DFT results

formula; space group; case; functional; remark; result; experimental value
cubic Cu2GaMg; Fm-3m; -; PET-OMAD-S (machine-learned potential); -; lowest zone-centre optic mode frequency (negative when imaginary) 99.12 cm^-1; -
tetragonal Al7Ba2Sn; P-4m2; -; r2SCAN; -; "ρ 3.932 g cm⁻³; avg. NN distance rNN 2.891 angstrom; unit-cell edge length a 4.688 angstrom; cell parameter along the c axis 11.19 angstrom; mean distance between the tin site and the 4 closest atoms 2.784 angstrom"; -
tetragonal AgCuHf2; P4mm; -; r2SCAN; -; E_form -0.11 eV per atom; -
trigonal InO6SbTe; P312; -; PBEsol; without LO-TO splitting; highest phonon wavenumber at q = 0 (without LO–TO splitting) 629 cm^-1; -
trigonal S; P3_221; -; r²SCAN+D3(BJ); -; lowest zone-centre optic mode frequency (negative when imaginary) 22.72 cm^-1; -
orthorhombic BaLiN; Pnma; -; r2SCAN; doubtful: two programs disagree under PBEsol; "b lattice parameter 3.797 angstrom; cell parameter along the c axis 5.778 angstrom; mean distance between the barium site and the 4 closest atoms 2.785 angstrom"; -
C54 Ge2Ti; -; -; LDA; -; V/N 15.3 Å3/atom; volume 15.97 Å³/atom (diffraction)
trigonal CGeSn6; P3m1; -1.2% isotropic strain within the (0001) plane; HSE06; -; V/N 27.9 Å3/atom; -